First-principles data

Within r2SCAN meta-GGA, the (001) surface of SrHfO3 in Pnma (against: GaN) (remark: from the mean of two faces 1.7 eV apart; about 1.9 eV more on a face of like energy) is found to have an ionization energy (IE) calculated with a semilocal XC functional of 5.21 eV and a χ (semilocal DFT) of 0.43 eV.
Ru5ZnAl7 in P4/nmm was studied in r²SCAN, from the Fermi surface, where its ⟨ħω_p⟩ equals 4.12 eV.
Within r2SCAN meta-GGA, Ta3Ni4Be2Si2 in Immm is found to have a computed energy band gap of 0.00 eV.
Within r²SCAN+rVV10, CsAlTe2 in I4/mcm is found to have a magnetic moment per atom of 0.00 μB/atom.
ordered Rb0.25Na0.5Li0.25ScO2 in R-3m was studied in HSE06 hybrid DFT, where its volume per atom equals 12.0 A^3/atom.
strontium thioaluminate (SrAl2S4) in Cccm was studied in an estimate of Ce³⁺'s light (r²SCAN+U ΔSCF and a learned potential's force constants, scaled to measurement), where its estimated Ce³⁺ 5d→4f emission energy equals 3.13 eV.
ordered HfSb0.5As0.5 in Amm2 was studied in r2SCAN meta-GGA, where its formation energy per atom equals -0.81 eV/atom.
The (0001) facet of dibismuth tritelluride (Bi2Te3) in P-3c1 was studied in r²SCAN+D4, where its specific surface energy equals 0.09 J m-2.
Cs2ThO3 in Cmcm was studied in r²SCAN+rVV10, where its bulk elastic modulus equals 38 GPa.
Within HSEsol, BaLuHO2 in Imma is found to have a computed minimum direct energy gap of 4.64 eV, a density ρ of 7.55 g/cm³ and an E_hull (compound itself excluded from the hull) of 59 meV atom⁻¹.
Al2Si2O7 in P-31m was studied in r2SCAN meta-GGA, where its density ρ equals 3.00 g/cm³ and its cohesive energy per atom equals 6.44 eV/atom. Experimentally, Al2Si2O7 (metakaolinite) has a density of 2.6 g/cm³ (298 K).
Within r2SCAN meta-GGA, a Pd3Ga2Sn4(10-14) slab in P-3m1 (remark: perhaps lowered by a distortion) is found to have a specific surface energy of 0.65 J m-2.
CsBaNb22Bi4 in P4mm was studied in r²SCAN+rVV10, where its volume per atom equals 23.9 A^3/atom.
Sc3AlO6 in R-3 was studied in HSE06 hybrid DFT, where its bulk modulus calculated with the HSE06 hybrid functional equals 195 GPa, its modulus of rigidity from HSE06 equals 98 GPa and its Young's modulus calculated with HSE06 equals 251 GPa.
NbPdTe5 in Pnma was studied in r²SCAN+rVV10, where its magnetic moment per atom equals 0.00 μB/atom.
The (310) surface of NaGe in I41/a was studied in r2SCAN meta-GGA, where its work function φ equals 2.72 eV.
Within r²SCAN+U, Ba5V5O14 in P-3m1 is found to have a bulk elastic modulus of 98 GPa.
Within r²SCAN+U+rVV10, Ni5O8 in R-3m is found to have a maximum on-site magnetic moment of 1.67 μB, a magnetisation μ_0M of 0.00 T and an energy gain of the FM state over the most stable alternative spin configuration of -111 meV per magnetic atom.
Within PBE0, GdAl23Si6O48 in Pm is found to have a computed energy band gap of 7.17 eV.
Within r2SCAN meta-GGA, a NiCuBi6(0 1 0) slab in Pmn2_1 (nonmagnetic calculation) is found to have a work function φ of 3.67 eV.
Ba2OsO6 in P-3m1 was studied in r2SCAN meta-GGA, where its density ρ equals 7.24 g/cm³, its E_hull (compound itself excluded from the hull) equals -81 meV atom⁻¹ and its cohesive energy per atom equals 5.37 eV/atom.
Within GGA-PBEsol, La2CoCu2 in Cmcm is found to have a density ρ of 7.60 g/cm³, an E_hull (compound itself excluded from the hull) of 48 meV atom⁻¹ and a DOS at the Fermi level of 0.66 per eV per atom.
Within r2SCAN meta-GGA, IrSn2 in Cmce is found to have a density ρ of 11.54 g/cm³, an E_hull (compound itself excluded from the hull) of 26 meV atom⁻¹, a cohesive energy per atom of 4.82 eV/atom and a DOS at the Fermi level of 0.28 per eV per atom.
The (11-23) surface of Zr3O2 in R-3c was studied in r2SCAN meta-GGA, where its specific surface energy equals 1.66 J m-2.